Simulation summary

Within MACE-MPA-0 (machine-learned potential), tetragonal InBP2 (No. 115) is found to have a second-order elastic constant C44 of 20.18 GPa, a Poisson's ratio from the Hill-averaged bulk and shear moduli of 0.370, an empirical Vickers hardness estimate of 3.454 GPa, a longitudinal wave speed cL in a polycrystal of 5.066 km/s, a polycrystalline shear wave velocity of 2.299 km/s and a Debye temperature from elastic wave velocities of 294.5 K. Within r²SCAN, rhombohedral BaSiF6 (No. 148) is found to have an average volume per atom of 13.5 Å³ per atom. When BaSiF6 (R-3m) is measured, the volume is 13.08 Å³/atom (diffraction). monoclinic CdGeBr4 (No. 12) was studied in rev-vdW-DF2, where its lowest zone-centre optic mode frequency (negative when imaginary) equals 43.53 cm^-1. monoclinic HfPt2SSe5 (No. 8) was studied in rev-vdW-DF2, where its calculated minimum vertical band gap equals 0.698 eV. monoclinic CaFeNiSi2 (No. 5) was studied in HSE06 (remark: doubtful: it includes the strain energy of another functional's geometry), where its total-energy difference E − E(ordered I-4m2) equals 16.57 meV per atom. Within PBEsol, rhombohedral ordered Cd0.375Zn0.625Te (No. 160) is found to have a calculated minimum vertical band gap of 0.736 eV. Within HSE06, tetragonal SrCu2SiS4 (No. 112) (at 4.5 GPa) is found to have a lattice parameter a of 5.332 Å, a lattice parameter c of 11.37 Å, a density of 3.812 g cm⁻³, a mean nearest-neighbor separation of 2.253 Å, a distance from strontium to the closest atom in its first coordination shell of 2.745 Å and a distance from strontium to the furthest atom in its first coordination sphere of 2.745 Å. Measurements on SrCu2SiS4 (phase not stated) at ambient pressure find a density of 3.825 g/cm³ (X-ray density, trigonal). rhombohedral Fe3Cu4 (No. 146) (under biaxial strain of +4.5% in the (10-10) plane) was studied in HSE12 (remark: doubtful: the cells may be in different spin or electronic states, so their differences needn't come from the stated change), where its net spin moment equals 1.38 μB/atom. orthorhombic In4GaB2P7 (No. 44) (under biaxial strain of +3% in the (010) plane, other dimensions fixed) was studied in HSE12, where its calculated band gap Eg equals 1.39 eV. monoclinic Pd8Si2Bi (No. 12) was studied in PBEsol, where its near-Fermi-level density of states (DOS, window half-width ≈ 0.4 eV) equals 0.397 states/eV per atom. orthorhombic Cu2FeGeSe4 (No. 31) was studied in r²SCAN (remark: not the ground state; doubtful: it includes the strain energy of another functional's geometry), where its E_form equals -0.31 eV per atom. monoclinic C2H7ClN4O5 (No. 14) was studied in r2SCAN+D3(BJ), where its calculated band gap Eg equals 5.50 eV. monoclinic CoNi4Si10 (No. 12) was studied in r²SCAN, where its distance from nickel to the closest atom in its first coordination shell equals 2.309 Å and its distance from nickel to the furthest atom in its first coordination sphere equals 2.348 Å. Within HSE06, tetragonal Sr3PbS4 (No. 123) (keeping the Sr3CaS4 lattice) is found to have a calculated band gap Eg of 1.79 eV. Within HSE06, a sheet of InB3N2P2 is found to have a calculated minimum vertical band gap of 2.550 eV and an average in-plane Young's modulus of the sheet of 128.4 N/m. ScIr2Hf (Fm-3m) was studied in r²SCAN, where its E_form equals -1.08 eV per atom.